When CdAgHf2 (P4mm, No. 99) is calculated with PET-OMAD-S (machine-learned potential), the volume is 19.9 Å³/atom. We ran r2SCAN+D3(BJ) on La2Be3P4 (P-6m2, No. 187) ((0001)-plane biaxial strain: -0.75%) and found that its volume is 21.8 Å³/atom. Experimentally, KBr (Fm-3m) at ambient pressure has a volume of 35.69 Å³/atom (diffraction). When B1 potassium bromide (under 2 GPa) is calculated with PBE+D3(BJ), the volume is 32.0 Å³/atom. We ran PBEsol on WTi2Ge6 (C222, No. 21) ((001)-plane biaxial strain: +1.5%) and found that its volume is 15.6 Å³/atom. When Pb2ZrTiO6 (Cm) is calculated with r2SCAN, the volume is 13.8 Å³/atom. When Ta4Si3 (R3m, No. 160) is calculated with PBE, the volume is 17.5 Å³/atom. We ran r2SCAN on SnSi3Ge4 (Amm2, No. 38) ((001)-plane biaxial strain: +1.2%) and found that its volume is 23.4 Å³/atom. When Hg2SeTe (R3m, No. 160) is calculated with PBEsol, the volume is 31.8 Å³/atom. Experiment gives AlTaO4 (Pbcn) a volume of 10.06 Å³/atom (diffraction). We ran WC on aluminium tantalate (Pbcn, No. 60) and found that its volume is 10.0 Å³/atom. We ran PBE on Ag2Au5 (R-3m, No. 166) ((0001)-plane biaxial strain: -1.5%) and found that its volume is 17.6 Å³/atom. In experiments on CdSiO3 (P21/c), the volume is 12.62 Å³/atom (293 K, diffraction). We ran PBEsol on cadmium metasilicate (C2/m, No. 12) and found that its volume is 10.8 Å³/atom. When Zr2WHfSi4 (Pm, No. 6) (-1% [010] uniaxial strain) is calculated with PET-OMAD-S (machine-learned potential), the volume is 16.1 Å³/atom. We ran PET-MAD-S 1.6 (machine-learned potential) on SnGe7 (Pmm2, No. 25) and found that its volume is 24.6 Å³/atom. As measured, MnS (Fm-3m) has a volume of 17.82 Å³/atom (diffraction). We ran r2SCAN on alpha-manganese(II) sulfide (Fm-3m, No. 225) (remark: not the ground state) and found that its volume is 17.8 Å³/atom. When Ag2K2SeTe (P4mm, No. 99) (+2.4% [001] uniaxial strain) is calculated with PET-OMat-S+D3(BJ) (machine-learned potential), the volume is 27.4 Å³/atom. When Ga3Zn3Pt4 (P2/m, No. 10) is calculated with PET-OMAD-S (machine-learned potential), the volume is 16.0 Å³/atom. We ran PET-OMat-S (machine-learned potential) on GeBiSbSe4 (I-4m2, No. 119) (under 4.5 GPa) and found that its volume is 25.6 Å³/atom. When Ru2FeSrO6 (Fm-3m, No. 225) is calculated with PBE (remark: doubtful), the volume is 11.8 Å³/atom. When AlSc2N3 (P-3m1, No. 164) is calculated with PBEsol, the volume is 10.2 Å³/atom. We ran SevenNet-0 (machine-learned potential) on Pt5Ba (P6/mmm, No. 191) ((0001)-plane biaxial strain: +0.75%) and found that its volume is 20.1 Å³/atom. We ran LDA on NbBiC2 (R3m, No. 160) and found that its volume is 18.2 Å³/atom. We ran PBEsol on SnSi4 (Cm, No. 8) and found that its volume is 22.6 Å³/atom. We ran PET-OMat-S+D3(BJ) (machine-learned potential) on SnSi7C8 (R3m, No. 160) ((0001)-plane biaxial strain: +1%) and found that its volume is 11.1 Å³/atom. We ran MACE-MPA-0 (machine-learned potential) on Hg5PbSeTe5 (P3m1, No. 156) and found that its volume is 37.9 Å³/atom.